Simulation summary

With DFT-PBEsol, we obtain for Cr₂Al in P3̄m1, No. 164 (ferromagnetic alignment) a cell volume per atom of 12 Å³ per atom. Calculations on Sc2STe2 in R-3m (+0.8% biaxial strain in the (0001) plane) with r²SCAN+rVV10 yield a cell volume per atom of 26 Å³ per atom. With r²SCAN+rVV10, we obtain for Hf₄NbWSe₆Te₆ in P1, No. 1 a cell volume per atom of 27 Å³ per atom. Calculations on Mn₈Ge in I4/mmm, No. 139 (biaxially strained by +0.8% in the (001) plane) with HSEsol yield a cell volume per atom of 10 Å³ per atom. Calculations on Pb₂Cd₂SnS₅ in I4mm, No. 107 with PET-OMAD-S (machine-learned potential) yield a cell volume per atom of 23 Å³ per atom. With DFT-r2SCAN, we obtain for Au₂PdIn in I4/mmm, No. 139 a cell volume per atom of 18 Å³ per atom. Calculations on Lu₂AlNbO₇ in Cm, No. 8 (biaxially strained by -0.8% in the (001) plane) with LAK yield a cell volume per atom of 14 Å³ per atom. Calculations on AuInF₅ in P4/n, No. 85 with HSE06+D3(BJ) yield a cell volume per atom of 16 Å³ per atom. Calculations on LiICl₂ in P6₃/mmc, No. 194 (at 1 GPa) with PET-OMAD-S (machine-learned potential) yield a cell volume per atom of 24 Å³ per atom. With DFT-PBEsol, we obtain for VRu3 in Pm-3m a cell volume per atom of 13 Å³ per atom. With DFT-PBEsol, we obtain for HfRuRhIn in P42/mmc a cell volume per atom of 16 Å³ per atom. Calculations on Ru₃NiSi₄ in R3, No. 146 with SevenNet-0 (machine-learned potential) yield a cell volume per atom of 13 Å³ per atom. With PET-OMat-S (machine-learned potential), we obtain for BiNbO₄ in Cmc2₁, No. 36 (+2% uniaxial strain parallel to [100]) a cell volume per atom of 15 Å³ per atom. Experimentally, unstrained BiNbO4 (P-1) has a volume of 13.55 Å³/atom (diffraction). Calculations on SrHg₂Sn₂ in P2₁/m, No. 11 with DFT (LDA) yield a cell volume per atom of 26 Å³ per atom. Calculations on Ga₆AlPSb₆ in Imm2, No. 44 (biaxially strained by -2% in the (001) plane) with DFT-r2SCAN yield a cell volume per atom of 27 Å³ per atom. Calculations on CuInSe₂ in R3̄m, No. 166 (biaxially strained by +3% in the (0001) plane) with DFT-HSE06 yield a cell volume per atom of 21 Å³ per atom. As measured, unstrained CuInSe2 (I-42d) has a volume of 24.26 Å³/atom (diffraction). With rVV10, we obtain for CH₇P₇O₄ in Pc, No. 7 (biaxially strained by +1% in the (100) plane) a cell volume per atom of 15 Å³ per atom. Calculations on Bi₂O₂Te in I4/mmm, No. 139 with r²SCAN-L yield a cell volume per atom of 20 Å³ per atom. With r²SCAN+D3(BJ), we obtain for C₁₀H₄P₂S₂ in P2₁/c, No. 14 a cell volume per atom of 12 Å³ per atom. Calculations on VRu2Ga in Pm-3m with DFT-PBEsol yield a cell volume per atom of 13 Å³ per atom. With DFT-r2SCAN, we obtain for Y4OTe5 in C2/m (remark: doubtful: it relaxed to a cell whose proportions differ from the given one's by over 8%) a cell volume per atom of 39 Å³ per atom. Calculations on BaSbAs in P2₁/m, No. 11 with MACE-MPA-0 (machine-learned potential) yield a cell volume per atom of 33 Å³ per atom. With PET-OMat-S (machine-learned potential), we obtain for Co₂Ni₃ in Immm, No. 71 a cell volume per atom of 11 Å³ per atom. Calculations on Ag₂GeO₃ in Imm2, No. 44 with MACE-MPA-0 (machine-learned potential) yield a cell volume per atom of 15 Å³ per atom.